Simulation summary

HfWO<sub>5</sub> (I4mm) by PBE -> V/N 19.6 Å³/atom
VCoSi (F-43m) by PBEsol -> harmonic average of the effective mass of holes over crystal directions 0.686 m_e, Hill-averaged shear modulus G<sub>H</sub> 112.3 GPa, Young's modulus (Voigt–Reuss–Hill average) 285.5 GPa, stiffness matrix element C11 346.7 GPa, stiffness matrix element C12 138.9 GPa
Sc<sub>2</sub>SnHfO<sub>6</sub> (R-3), at p = 3 GPa by HSE06 -> theoretical direct gap E<sub>g</sub>,dir 3.571 eV
Cd<sub>4</sub>Se<sub>3</sub>S (Pm-3m), biaxially strained by +2% in the (001) plane by PET-OMAD-S (machine-learned potential) -> V/N 22.3 Å³/atom
Hf<sub>5</sub>As<sub>5</sub>O<sub>2</sub> (C2/m) by PBEsol -> E<sub>form</sub> -1.44 eV/atom
B27-TiB, biaxially strained by +1.6% in the (001) plane by PBEsol -> a 6.158 Å, b 3.083 Å, unit-cell parameter c 4.501 Å, ρ<sub>calc</sub> 4.562 g/cm³, mean nearest-neighbour (NN) spacing 2.086 Å, shortest Ti–neighbor distance in the first coordination shell 2.345 Å [experiment: TiB (Pnma): a = 6.12, b = 3.06, c = 4.56 Å (diffraction, on the paper's own axes); unstrained TiB (Pnma): density = 4.5 g/cm³]
PbO (P4/nmm), lattice fixed to that of SnO by PBEsol+D3 -> theoretical electronic band gap 0.00 eV [experiment: unstrained PbO (tetragonal alpha-PbO (litharge), P4/nmm): band gap = 1.8 eV (single crystal, reflectivity)]
CuCo<sub>5</sub>Te<sub>8</sub> (F-43m) by PBEsol -> E<sub>form</sub> -0.21 eV/atom
SiC (P3m1), at p = 3 GPa by PBE+D3 -> electron effective mass 0.36 m_e [experiment: SiC (α, P63mc) at ambient pressure: electron mass = 0.6 m_e (averaged effective mass)]
TiMoN<sub>2</sub> (P-6) by PET-OMat-S (machine-learned potential) -> E<sub>form</sub> -1.06 eV/atom
Nb<sub>2</sub>Se<sub>5</sub> (I4/mmm) by GFN1-xTB (tight binding) -> V/N 37.3 Å³/atom
CuPdOSe (Cm) by LDA -> ρ<sub>calc</sub> 7.995 g/cm³, mean nearest-neighbour (NN) spacing 2.052 Å, a 5.283 Å, b 3.039 Å, unit-cell parameter c 7.079 Å, interaxial angle β in the conventional cell 104.5 degrees